Calculated properties

formula, space group, case, measured, method, remark, result
Au, Fm-3m, -, "shear modulus 28.5 GPa (polycrystal, hard-drawn), Young's modulus 79 GPa, C11 186 GPa (fcc), C12 161 GPa (single crystal, 298 K)", r2SCAN, -, density of states within about 0.2 eV of the Fermi level 0.272 states/eV per atom; mean Fermi velocity 14.16 10⁵ m/s; shear modulus (Hill average) 18.29 GPa; Young's modulus (Hill average) 52.79 GPa; elastic constant C11 169.3 GPa; elastic constant C12 147.6 GPa
RePtSe2Te2, Pm, -, -, r²SCAN+rVV10, -, density of states within about 0.2 eV of the Fermi level 0.442 states/eV per atom
W4Ta, C2/m, +1.2% biaxial strain in the (001) plane, -, PBE, -, "density of states within about 0.2 eV of the Fermi level 0.378 states/eV per atom; energy relative to the unstrained cell 6.677 meV/atom; mean in-plane stress, positive in tension 5.317 GPa"
Sn2SSe3, P3m1, on the lattice of W2SSe3, -, LDA (VWN), -, density of states within about 0.2 eV of the Fermi level 0.528 states/eV per atom
α-Ta2C, P-3m1, +1% biaxial strain in the (0001) plane, -, PBEsol, -, "density of states within about 0.2 eV of the Fermi level 0.241 states/eV per atom; mean Fermi velocity 4.365 10⁵ m/s; energy relative to the unstrained cell 4.523 meV/atom; mean in-plane stress, positive in tension 5.611 GPa"
Ir3Fe, Pm-3m, -, -, r²SCAN+rVV10, not the ground state, density of states within about 0.2 eV of the Fermi level 0.829 states/eV per atom; spin polarisation near the Fermi level 25.16 %; shear modulus (Hill average) 165.1 GPa; Young's modulus (Hill average) 422.7 GPa; elastic constant C11 462.1 GPa; elastic constant C12 249.8 GPa
MnNb2B2, P4/mbm, no spin, -, PBE, -, density of states within about 0.2 eV of the Fermi level 0.623 states/eV per atom
TaSiGe2, P-4m2, -, -, PBEsol, -, density of states within about 0.2 eV of the Fermi level 0.751 states/eV per atom; mean Fermi velocity 3.400 10⁵ m/s